Simulation summary

wurtzite AlN in P63mc, #186, at 10 gigapascals by GW (G0W0 from PBE) -> theoretical band gap 6.02 eV [lab value: AlN (wurtzite, P63mc) at ambient pressure: band gap 6.3 eV (298 K)]
KCaCO3F in P-6m2, -2% biaxial strain in the (0001) plane by DFT (r2SCAN) -> theoretical band gap 4.99 eV
Ca2AlNbO6 in P4/mmm by PW91 -> theoretical band gap 1.11 eV
In3PSb2 in I-4m2, #119 by PBE+D3(BJ) -> theoretical band gap 0.00 eV
cubic AlP, +2.4% (110) biaxial strain, out-of-plane dimension fixed by hybrid DFT (HSE06) -> theoretical band gap 2.31 eV [lab value: unstrained AlP (zincblende, F-43m): band gap 2.45 eV (298 K, indirect)]
MoTe8W3 in Pmm2, #25 by DFT (PBE) -> theoretical band gap 0.76 eV
ScCu2GaO4 in P-3m1, on the lattice of ScCu2InO4 by GW (G0W0 from PBE) -> theoretical band gap 1.82 eV
Al2InN3 in Immm by DFT (PBEsol) -> theoretical band gap 2.48 eV
PtSiV in F-43m, #216 by vdW-DF2 -> theoretical band gap 0.00 eV
GeNa2O3 in Cmc21, #36 by HSE06@PBE -> theoretical band gap 4.92 eV
GeBi4Te7 in P-3m1, +6.75% shear strain between [11-20] and [1-100] by rev-vdW-DF2 (remark: doubtful: the gap is so narrow that the bands may be crossed or inverted) -> theoretical band gap 0.13 eV [lab value: unstrained GeBi4Te7 (layered, alternating Bi2Te3 quintuple and GeBi2Te4 septuple layers, PbBi4Te7 type, P-3m1): band gap 0.17 eV (single crystal, 23 K, ARPES)]
B8 BeTe by SCAN -> theoretical band gap 0.00 eV [lab value: BeTe (zincblende, F-43m): band gap 2.7 eV]